- Hg7Se6Te (R3m), under an applied pressure of 0.5 GPa: MACE-MPA-0+D3(BJ) (machine-learned potential) cell volume per atom 30.2 Å3/atom
- Al6RuCo5 (Cmmm): GGA-PBEsol B0 198 GPa
- AlGa3Se3S (P3m1), (0001) in-plane biaxial strain of +1.5%, no out-of-plane cell relaxation: rev-vdW-DF2 calculated lowest direct band-gap energy E_dir 0.738 eV
- CdZn2Hg3S3Se3 (Cm): GGA-PBEsol calculated E_gap 0.00 eV
- PtCoTi6 (I4/mmm), (001) in-plane biaxial strain of +2%, no out-of-plane cell relaxation: GGA-PBEsol calculated E_gap 0.00 eV
- CuCN (P6mm): PBEsol+D3(BJ) (remark: doubtful: it relaxed to a cell whose proportions differ from the given one's by over 8%) E_form 0.53 eV per atom [expt.: CuCN (phase not stated): formation enthalpy = 96.2 kJ/mol (298 K)]
- cubic SnK2I6: GGA-PBEsol (remark: without LO-TO splitting) top zone-centre optical mode 162 1/cm
- Al3S2 (R-3m): LDA cell volume per atom 16.4 Å3/atom
- Co4NiTa (F-43m): BLYP calculated E_gap 0.00 eV
- C15 Co2Y: GGA-PBEsol electronic DOS in a window of about ±0.2 eV centered on the Fermi energy 1.301 states/eV per atom, near-EF spin polarization -46.63 %, maximum site-projected spin moment 1.042 μB
- C5H4N2O2 (P21/m), at 2 GPa: rVV10 cell volume per atom 8.8 Å3/atom [expt.: C5H4N2O2 (P21/m) at ambient pressure: volume = 10.17 Å³/atom (293 K, diffraction)]
- Co4CdIn3 (P4/mmm): PET-OMat-S (machine-learned potential) E_form 0.19 eV per atom
- AgCu2Bi4 (R-3m), at 3 GPa: MACE-MPA-0 (machine-learned potential) cell volume per atom 23.8 Å3/atom
- Sn2ZrHfSe2Te6 (Pm): rev-vdW-DF2 volumetric mass density 6.518 g cm⁻³, mean nearest-neighbor separation 2.805 Å, a 7.231 Å, b lattice parameter 3.896 Å, c-axis lattice parameter 12.94 Å, β angle of the conventional unit cell 90.69 °
- Li2CdSiSe4 (I-42m): r²SCAN (remark: doubtful) harmonic average of the effective mass of holes over crystal directions 1.266 m_0
- TlYB2O6 (R-3): GGA-PBEsol calculated E_gap 2.36 eV
- Pt2PdSi4 (R-3m), -2.4% isotropic strain within the (0001) plane: PBEsol+DMFT calculated E_gap 0.00 eV
- Al5Ga2P7 (R3m), ε_[11-20] = +2%, uniaxial: GGA-PBEsol cell volume per atom 20.6 Å3/atom
- Na3Mn2BiO6 (C2): GGA-PBEsol net magnetization 0.00 μB/atom
- LaHg2NaP2 (P-3m1): M06-SX calculated E_gap 0.00 eV
- ordered In0.875Al0.125Sb (Amm2): r2SCAN0 calculated E_gap 1.51 eV
- pyrite-type GeN2 (Pa-3), +1% isotropic strain within the (001) plane: MS2 cell volume per atom 8.8 Å3/atom
- Ag5Ni4 (I4/mmm), at the lattice parameters of Ni4Cu5: GGA-PBEsol B0 486 GPa
- SnNi2Pd (P4/mmm): r²SCAN E_form -0.22 eV per atom